Crystal & Space group & System & lab value & Method & Remark & Result \\
\hline
MgTe3 & P-42_1m & -3% biaxial strain in the (001) plane & - & PBEsol & - & calculated energy band gap 0.3 eV \\
In3GaSe4 & P3m1 & -0.75% uniaxial strain along [1-100] & - & PBE+D3(BJ) & - & average transverse strain 0.191 % \\
BaHgF2Cl2 & R-3m & - & - & PET-MAD-S 1.6+D3(BJ) (machine-learned potential) & - & C11 17.76 GPa; C12 44.49 GPa; C13 15.17 GPa; C33 42.95 GPa; C44 -1.43 GPa \\
InScN2 & P3m1 & - & - & PBEsol & doubtful & harmonic mean of the directional hole effective masses 0.578 m0 \\
AlMoCo4 & F-43m & - & - & EAM (force field) & - & bulk modulus 143 GPa \\
HgSbSe2 & R-3m & on the lattice of NaSbSe2 & - & PBEsol & - & average distance from each atom to its closest neighbor 2.918 angstrom; average nearest-neighbor distance at the 6-coordinate Hg site 2.983 angstrom \\
CdZnTe2 & P-4m2 & - & - & r2SCAN & without LO-TO splitting & highest Γ-point phonon frequency 168 cm^-1 \\
magnesium silicon nitride & R-3m & - & MgSiN2 (wurtzite-type superstructure, orthorhombic, Pna21): band gap 5.6 eV (powder, X-ray absorption and emission spectroscopy) & HSE06@PBE & - & calculated energy band gap 5.7 eV \\
Sn2S3Se & - & free-standing 2D crystal & - & PBE & doubtful & ionization energy 6.6 eV \\
Nb2O4Se & C2/m & at 6 GPa & - & LDA & - & volume per atom 20 Å³/atom \\
platinum diselenide & - & free-standing 2D crystal, on the lattice of PtS2 & - & PBE & - & CBM depth below vacuum 4.3 eV \\
Lu2Co3Al5 & Ibam & - & - & PBE & - & volume per atom 16 Å³/atom \\
RuCo3Si8 & Cmmm & - & - & PBE & - & average DOS within approximately ±0.4 eV of the Fermi level 0.397 states/eV per atom \\
Sc2Ru3Cu3C2 & P-4m2 & - & - & PBE & without LO-TO splitting & highest Γ-point phonon frequency 663 cm^-1 \\
rock-salt lanthanum antimonide & - & +1% biaxial strain in the (001) plane & unstrained LaSb (NaCl type, Fm-3m): band gap 0 eV (a metal, no gap) & PBE & - & calculated energy band gap 0.0 eV \\
CoNiB2 & Pmn21 & -1% uniaxial strain along [100] & - & PBE & - & lattice parameter a 2.954 angstrom; lattice constant b 5.456 angstrom; c-axis length 3.924 angstrom; theoretical density 7.311 g/cc; average distance from each atom to its closest neighbor 1.953 angstrom; minimum first-shell distance around Co 2.093 angstrom \\
V2PdNiSi2 & R3m & - & - & PET-OMat-S (machine-learned potential) & without LO-TO splitting & highest Γ-point phonon frequency 331 cm^-1 \\
MgZn3S3Te & P3m1 & -1.5% uniaxial strain along [11-20] & - & PBE+D3(BJ) & - & calculated energy band gap 0.3 eV \\
TiMoCo2 & Cmmm & - & - & PBEsol & - & formation energy -0.1 eV per atom \\
RuMn3O8 & Pm & +0.8% uniaxial strain along [100] & - & PBE & not the ground state; doubtful & lattice parameter a 4.773 angstrom; lattice constant b 2.900 angstrom; c-axis length 9.298 angstrom; theoretical density 5.082 g/cc; average distance from each atom to its closest neighbor 1.910 angstrom; minimum first-shell distance around Ru 1.943 angstrom \\
aluminum diboride & P6/mmm & +0.75% biaxial strain in the (10-10) plane & - & PET-OMAD-S (machine-learned potential) & - & energy difference ΔE with respect to the unstrained lattice 1.444 meV atom⁻¹; average of the two in-plane principal stresses (tension taken as positive) 3.478 GPa \\
TiTaN2 & P-6m2 & at 2 GPa & - & PET-OMAD-S (machine-learned potential) & - & volume per atom 10 Å³/atom \\
Co2Cu3Al3 & P-6m2 & on the lattice of Ir2Cu3Al3 & - & PBEsol & - & calculated energy band gap 0.0 eV \\
Ga5P3Sb2 & R3m & - & - & PET-OMat-S (machine-learned potential) & without LO-TO splitting & highest Γ-point phonon frequency 344 cm^-1 \\